PBEsol run on B2 FeCo in Pm3̄m finished: elastic stiffness c12 = 177.8 GPa, maximum spin magnetic moment on a single atom = 2.714 μB, Poisson's ratio (Voigt–Reuss–Hill average) = 0.301, polycrystalline longitudinal sound velocity = 6.318 km/s, transverse sound velocity vt of the polycrystalline aggregate = 3.370 km/s, elastic-constant Debye temperature TD = 504.6 K; vs measured: ordered moment = 3.05 μB (ordered CsCl type, for Fe, approximate)
PBEsol run on Cd₄TeSeS₂ in Cm finished: average volume per atom = 27.8 Å³ per atom
PBEsol run on paraelectric LiNbO3 in R-3c, +1.5% biaxial strain in the (0001) plane finished: calculated Eg = 2.41 eV; vs measured: unstrained LiNbO3 (ferroelectric, R3c): optical gap = 3.78 eV (direct, optical absorption)
MACE-MPA-0 (machine-learned potential) run on AlGaNSb in R3m (remark: doubtful: it relaxed to a cell whose proportions differ from the given one's by over 8%) finished: minimum optical phonon frequency ω_min at the Γ point (imaginary modes negative) = 62.14 1/cm
HSE06@PBE run on TaAlO₄ in Pc finished: calculated Eg = 5.23 eV
PET-OMat-S (machine-learned potential) run on Al₆NbTa in C2/m (remark: without LO-TO splitting) finished: maximum zone-center phonon frequency (no LO-TO splitting) = 350 1/cm
HSEsol run on tetragonal BaTiO3 in P4mm finished: calculated Eg = 3.27 eV; vs measured: band gap = 3.3 eV (perovskite, approximate)
LDA run on NbWTe4, sheet, +3% uniaxial strain along a shortest lattice vector (remark: doubtful) finished: total energy per atom referenced to zero strain = 7.114 meV atom⁻¹
PBEsol run on Hg₃SeTe₂ in Imm2, in the Cd₃SeTe₂ lattice finished: minimum optical phonon frequency ω_min at the Γ point (imaginary modes negative) = 17.71 1/cm
PBEsol run on PtAsF, sheet, uniaxial strain of +3% in the sheet plane, transverse to the shortest primitive vector finished: minimum optical phonon frequency ω_min at the Γ point (imaginary modes negative) = 173.8 1/cm
PBE run on Cs₂O in P6₃/mmc finished: calculated direct band gap = 1.281 eV; vs measured: Cs2O (R-3m): smallest direct gap = 2.2 eV (powder, 4.2 K, optical absorption)
WC run on GaInY₂O₆ in P6̄m2, -2% axial strain in the [11̄00] direction finished: direction-averaged hole mass mh (harmonic mean) = 1.171 mₑ
HSE06@PBE run on AlSb in F-43m, +3% biaxial strain in the (111) plane, other dimensions held finished: calculated Eg = 1.34 eV; vs measured: unstrained AlSb (F-43m): band gap = 1.6 eV (300 K)
PBE+D3(BJ) run on Cd₄Te₃Se in P4̄3m (remark: without LO-TO splitting) finished: maximum zone-center phonon frequency (no LO-TO splitting) = 168 1/cm
PBE run on TiSiO₄ in Cmmm, in the HfSiO₄ lattice finished: shear modulus (VRH average) = 108.7 GPa, E_Hill = 260.0 GPa, Poisson's ratio (Voigt–Reuss–Hill average) = 0.196, polycrystalline longitudinal sound velocity = 8.765 km/s, transverse sound velocity vt of the polycrystalline aggregate = 5.391 km/s
LAK run on Ba2CuO2Cl in R-3m finished: calculated direct band gap = 2.717 eV
LDA run on W₃NbSe₈ in Pmm2 (remark: doubtful: it includes the strain energy of another functional's geometry) finished: formation energy per atom = -0.66 eV atom⁻¹
r2SCAN run on rutile NiF₂ in P4₂/mnm (remark: without LO-TO splitting) finished: maximum zone-center phonon frequency (no LO-TO splitting) = 533 1/cm
GFN1-xTB (tight binding) run on AlP in P6̄m2 finished: average volume per atom = 18.2 Å³ per atom
PBEsol run on WTaCSi in C2/m, biaxially strained by -1.2% in the (001) plane finished: longest Si–neighbour distance in the first coordination sphere = 2.625 Å, relative change in the (001) interplanar spacing = 0.767 %
HSE06 run on Al₂InF₉ in P4/mmm finished: calculated direct band gap = 7.649 eV
optB88-vdW run on PdCo₃ in C2/m, biaxially strained by -1.5% in the (001) plane finished: total magnetic moment per atom = 1.33 μB/atom
PBE+U run on Al₈Au₄GdSi in I4/mmm finished: maximum spin magnetic moment on a single atom = 6.920 μB
PBEsol run on pyrochlore-type Zr₂La₂O₇, -2.4% [001] uniaxial strain, lateral dimensions fixed finished: conduction-band effective mass = 0.96 mₑ
PW91 run on V₂ScN₂Br in P6̄m2, +1.5% axial strain in the [11̄00] direction finished: DOS near EF (about ±0.2 eV) = 0.778 states/eV per atom, total energy per atom referenced to zero strain = 1.974 meV atom⁻¹, tension-positive uniaxial stress = 3.489 GPa
r2SCAN run on TaN in P-62m, +1.5% biaxial strain in the (0001) plane finished: DOS near EF (about ±0.2 eV) = 0.087 states/eV per atom
PET-OMat-S (machine-learned potential) run on GeSb₂Te₄, sheet, biaxial in-plane strain ε = +2% finished: total energy per atom referenced to zero strain = 4.326 meV atom⁻¹, mean in-plane 2D stress (positive = tensile) = 1.452 N/m
PBE run on B2 RuAl in Pm-3m, at 12 GPa finished: DOS near EF (about ±0.2 eV) = 0.753 states/eV per atom, average electron speed at the Fermi level = 5.805 10⁵ m/s
HSE06@PBE run on Ge₂SiN₄ in P2₁/m, under biaxial strain of +3% in the (001) plane, other dimensions fixed finished: calculated direct band gap = 4.053 eV
EAM (force field) run on CuNiCo in P3m1 finished: shear modulus (VRH average) = 70.29 GPa, E_Hill = 183.1 GPa, elastic stiffness c11 = 275.8 GPa, elastic stiffness c12 = 108.6 GPa, elastic stiffness c13 = 82.72 GPa, elastic stiffness c33 = 291.0 GPa
PET-OMat-S (machine-learned potential) run on AlInN₂ in Cm, -2.25% [010] uniaxial strain, lateral dimensions fixed finished: total energy per atom referenced to zero strain = 5.684 meV atom⁻¹, tension-positive uniaxial stress = -6.282 GPa
PBE+D3(BJ) run on Ga₄TeSeS₂ in P3m1, biaxially strained by -2.4% in the (0001) plane finished: minimum optical phonon frequency ω_min at the Γ point (imaginary modes negative) = 21.70 1/cm